Sc3Ga2N5 (C2/m); r2SCAN (remark: doubtful: it includes the strain energy of another functional's geometry); formation energy: -1.33 eV/atom
3R-MoS2 (R3m), 2D sheet, 2-layer; PBEsol (remark: doubtful); ionization potential (IP): 5.51 eV [lab value: MoS2 (2H monolayer, P63/mmc): ionisation energy = 6.02 eV (monolayer, UPS)]
NbTi (Cmmm), (100) surface, 4.8 Å film; PBEsol; vacuum work function: 3.61 eV
magnesium cadmium mercury fluoride (Mg6CdHgF16) (C2/m); PBE (remark: doubtful: the cell isn't fully relaxed); hole effective mass mh* harmonically averaged over directions: 5.577 m₀; Mg3CdF8–Mg3HgF8 mixing energy (P2/m endmembers as reference): 1.132 meV per atom
hafnium zirconium selenide (HfZrSe4) (C2/m), 2D sheet, 2-layer; HSE06@PBE; ionization potential (IP): 5.88 eV
ZrSn2PtSe8 (P2/m); r²SCAN+D3(BJ); V/N: 25.4 A^3/atom
Ga3Te2Se (Cm); PBE+D3(BJ); formation energy: -0.38 eV/atom
CuAl2-type Zr2Ni; PBE; V/N: 18.4 A^3/atom [lab value: volume = 18.32 Å³/atom (diffraction)]